DFT results

ZrVS₂Se₂ (#164) by DFT (LDA) → max. atomic spin moment ms 0.873 μB
CuCoP2O7 (C2) by DFT-PBEsol → max. atomic spin moment ms 2.783 μB
sodium indium nickel fluoride Na₂InNiF₈ (#10), at the lattice parameters of Ag₂InNiF₈ by hybrid DFT (HSE06) → max. atomic spin moment ms 0.926 μB
MnS₆F₂ (#12), (010) biaxial strain, ε = -3.6% by MS2 → max. atomic spin moment ms 4.403 μB
intermetallic Ti₃WRu₃Co (#99) by BLYP (remark: doubtful: the run may have ended in a false, metastable or unconverged electronic or spin state) → max. atomic spin moment ms 0.001 μB
Cr₂Cu₂Ba₂TeS₅ (#6) by WC → max. atomic spin moment ms 3.203 μB
Cd2CrAl3O8 (R-3m), +2.25% shear strain between [11-20] and [0001] by DFT-PBEsol → max. atomic spin moment ms 2.415 μB, strain energy per atom 0.955 meV atom⁻¹, stress in shear 1.269 GPa
strontium iridium oxide Sr₂IrO₄ (#123), (100) biaxial strain, ε = -2% by DFT-PBEsol → max. atomic spin moment ms 1.289 μB, strain energy per atom 17.74 meV atom⁻¹, average in-plane stress (σxx + σyy)/2 (tensile > 0) -4.457 GPa [experiment: unstrained Sr2IrO4 (tetragonal layered perovskite, I41/acd): ordered moment 0.36 μB (single crystal, for Ir, single-crystal neutron scattering)]